Simulation summary

| Formula | Symmetry | Theory | Remark | Result | observed |
|---|---|---|---|---|---|
| monoclinic Lu$_2$V$_2$O$_7$ (lutetium vanadium oxide) | C2/m, no. 12 | r²SCAN | the magnetic order is undecided | largest site-resolved magnetic moment 0.77 Bohr magnetons; spontaneous magnetization 0.15 T; energy gain of the FM state over the most stable alternative spin configuration 0.0 meV per magnetic atom | Lu2V2O7 (Fd-3m): ordered moment = 0.95 μB (powder, for V, 5 K, SQUID saturation moment per V), net moment = 0.176 μB/atom (at 5 K, by magnetisation measurements, on a polycrystal) |
| orthorhombic CaTiO3 | Pnma | r²SCAN | - | calculated direct gap E$_g$^dir 2.83 eV | smallest direct gap = 3.5 eV (orthorhombic perovskite, Gamma-Gamma, approximate) |